Simulation summary

We ran rev-vdW-DF2 on hcp Rh (11-20) (9.5 Å thick) and found that its work function φ is 4.6 eV. In the lab, Rh (phase not stated) shows a work function of 4.8 eV (polycrystal, from Richardson plot, thermionic emission). We ran PBEsol on the (010) surface of PdNiGaAs in Pmn21 (11.3 Å film) and found that its work function φ is 4.9 eV. We ran LDA on a 2D slab of trigonal ZrTe2 in P-3m1 (2 monolayers) and found that its work function φ is 5.1 eV. We ran BLYP on rhombohedral PtRh (11-20) in R-3m (9.7 Å thick) and found that its work function φ is 4.6 eV. We ran PBEsol on Nb substituting for Mo in a sheet of MoSe2 (25% Nb) and found that its work function φ is 5.6 eV. We ran PBE on monoclinic TiZrGeSi3 (100) in C2 (4.3 Å thick) and found that its work function φ is 3.9 eV. When hexagonal ZrHf (11-20) in P-6m2 (7.9 Å thick) is calculated with WC, the work function φ is 3.2 eV. We ran PBEsol on rhombohedral AgNi (10-10) in R-3m (3.9 Å thick) and found that its work function φ is 4.9 eV. We ran PBEsol on orthorhombic IrWO4 (010) in Cmmm (13.4 Å thick) and found that its work function φ is 4.9 eV. We ran PBE on Mo (111) (6.3 Å thick) and found that its work function φ is 3.9 eV. Measurements on the (111) surface of Mo (Im-3m) find a work function of 4.36 eV (bcc, single crystal, (111) face). We ran PBEsol on a 2D slab of Janus PtSSe (3 monolayers) and found that its work function φ is 5.6 eV. When B2 CuPd (110) in Pm-3m (14.7 Å thick) is calculated with r2SCAN, the work function φ is 5.0 eV. We ran r2SCAN on orthorhombic W3GeSi5 (010) in Fmm2 (20.7 Å thick) and found that its work function φ is 4.2 eV. When the (0001) surface of hcp Fe in P63/mmc (7.6 Å film) is calculated with PBE (remark: doubtful), the work function φ is 5.1 eV. In experiments on Fe (α), the work function is 4.5 eV (Richardson value, thermionic emission). We ran PBE on orthorhombic CoReP (001) in Pnma (10.1 Å thick) and found that its work function φ is 4.5 eV. When trigonal CuAl2 (10-10) in P-3m1 (12.3 Å thick) is calculated with r2SCAN, the work function φ is 4.2 eV. When Pd (111) (9.0 Å thick) is calculated with PBE, the work function φ is 5.3 eV. In experiments on it, the work function is 5.67 eV ((111) face, from a review of measurements). We ran PBEsol on orthorhombic Cu4NbTi (110) in Amm2 (7.7 Å thick) and found that its work function φ is 3.9 eV. We ran SCAN on Sb_Se (site 3 of 3) in a sheet of SnHf2S3Se3 (1 out of 9) (remark: doubtful) and found that its work function φ is 5.6 eV. We ran r2SCAN on the (11-20) surface of WC-type NbN in P-6m2 (7.4 Å film) and found that its work function φ is 4.1 eV. Experiment gives NbN (phase not stated) a work function of 3.92 eV. We ran PBEsol on a 2D slab of monoclinic SnVS4 in C2/m (2 monolayers) and found that its work function φ is 6.0 eV. We ran PBE on the (311) surface of Cu in Fm-3m (7.5 Å film) and found that its work function φ is 4.2 eV. As measured, it has a work function of 4.42 eV ((311) face). When orthorhombic Mo2WSi6 (001) in C222 (19.6 Å thick) is calculated with PBE, the work function φ is 4.2 eV. We ran PBE on monoclinic NiCoGeSi (001) in P21 (4.5 Å thick) and found that its work function φ is 4.6 eV.